DFT results

| compound | symmetry | system | experiment | functional | remark | calculated electronic band gap [eV] |
|---|---|---|---|---|---|---|
| vanadium aluminum carbide MAX phase | - | (101̄0) plane strained biaxially by -1.5% | unstrained V2AlC (MAX phase, P63/mmc): band gap 0 eV (a metal, no gap) | HISS | - | 0.00 |
| Sn₅S₃Se₂ | C2/m, #12 | - | SnS0.60Se0.40 (alloy, Pnma): band gap 1.13 eV (nanostructure, diffuse reflectance) | TASK | doubtful: so small a gap may close between the k-points | 0.02 |
| SAt | P1̄, #2 | - | - | BEEF-vdW | doubtful: it relaxed to a cell whose proportions differ from the given one's by over 8% | 1.25 |
| Mg₃PdZn₂ | P4/mmm, #123 | - | - | HSE12+SOC | - | 0.00 |
| In₂Ga₃N₃As₂ | R3m, #160 | - | - | N12-SX | - | 0.00 |
| Be₂Zn₃CdSe₂Te₄ | C2, #5 | uniaxially strained by +1% along [100] | - | PBEsol0 | - | 2.65 |
| Sr2TaNbF14 | Pm | - | - | DFT (PBEsol) | - | 4.91 |
| AuInSn | P4/nmm, #129 | - | - | vdW-DF-C09 | - | 0.00 |
| GaAl2Sb3 | Immm | - | - | HSE06 hybrid DFT | - | 0.00 |
| VOCl | Pmmn | - | band gap 2.0 eV (orthorhombic layered oxyhalide (FeOCl type), optical absorption) | r²SCAN+D3(BJ) | - | 0.18 |
| TiNb3Al4 | Pm | - | - | r²SCAN-L | - | 0.00 |
| In₂GaAl₃Sb₆ | C222, #21 | - | - | HSE06 hybrid DFT | - | 1.19 |
| Si₂Sb₂TeSe₅ | P1, #1 | at 1 GPa | - | HSE06+D3(BJ) | - | 0.78 |
| ScSbSe | P4/nmm, #129 | - | - | HISS+SOC | - | 0.00 |
| SrAg₂PbS₄ | I4̄2m, #121 | - | - | r2SCAN meta-GGA | - | 0.00 |
| AcAg₂BSe₃S | P1, #1 | - | - | HSE06 hybrid DFT | - | 1.18 |